compound; space group; case; functional; remark; highest zone-center phonon [cm-1]; observed
CsGeBr3; Pnma; -; r²SCAN; without LO-TO splitting; 211; CsGeBr3 (R3m): highest zone-centre phonon = 160 cm⁻¹ (powder, unpolarised Raman)
rhombohedral K2LiSb; No. 160; -; GGA-PBEsol; without LO-TO splitting; 262; -
cubic Ba2MgO6Se; No. 225; -; MACE-MPA-0+D3(BJ) (machine-learned potential); without LO-TO splitting; 632; -
tetragonal Al6CuIrTi; No. 99; -; GGA-PBEsol; without LO-TO splitting; 385; -
tetragonal ordered Mg0.5Hg0.5Te; No. 115; -; BLYP; without LO-TO splitting; 240; -
LiPS; P21/m; -; r²SCAN+rVV10; without LO-TO splitting; 509; -
monoclinic ordered WSi0.5Ge1.5; No. 5; -; GGA-PBEsol; without LO-TO splitting; 317; -
Y2TiMoO8; I-4; -; CHGNet 0.3.0+D3(BJ) (machine-learned potential); without LO-TO splitting; 815; -
tetragonal Ag2InZr; No. 99; -; HSE; without LO-TO splitting; 174; -
rhombohedral Al4InN2P3; No. 160; +3% biaxial strain in the (10-10) plane; GGA-PBEsol; without LO-TO splitting; 662; -
KNbO3; P4mm; -2% uniaxial strain along [001]; GGA-PBEsol; without LO-TO splitting; 556; unstrained KNbO3 (orthorhombic perovskite, Amm2): highest zone-centre phonon = 602 cm⁻¹ (ceramic, 300 K, Raman scattering)
NiAs-type IrSn; No. 194; +1.5% biaxial strain in the (11-20) plane, other dimensions held; SOGGA; without LO-TO splitting; 168; -
Co2ZrGe2; I4/mmm; +1.6% biaxial strain in the (110) plane, other dimensions held; HSE; without LO-TO splitting; 333; -
monoclinic ordered PbSnSe0.5S0.5Te; No. 6; -; GGA-PBEsol; without LO-TO splitting; 158; -
orthorhombic CaCdS4Zn2; No. 38; -; r²SCAN+D3(BJ)-ATM; without LO-TO splitting; 328; -
tetragonal HfLi4S4; No. 121; -; SevenNet-l3i5 (machine-learned potential); without LO-TO splitting; 433; -
blue gold (AuIn2); -; +0.75% uniaxial strain along [110]; GGA-PBEsol; without LO-TO splitting; 121; -
rhombohedral KS2Sc; No. 166; -; PET-OMAD-S (machine-learned potential); without LO-TO splitting; 333; -
TiIrP; F-43m; at 2 GPa; HISS; without LO-TO splitting; 317; -
trigonal ordered Zn0.5Hg0.5Se; No. 156; -; PBEsol+U+D4; without LO-TO splitting; 227; -
orthorhombic Mo2TaW; No. 65; -; EAM (force field); without LO-TO splitting; 249; -
tetragonal AgAu2Zn; No. 123; at 12 GPa; r²SCAN; without LO-TO splitting; 201; -
tetragonal BaO4Pb3; No. 107; -0.75% uniaxial strain along [100]; GGA-PBEsol; without LO-TO splitting; 454; -
SnTa2O6; C2/c; -; r²SCAN; without LO-TO splitting; 918; -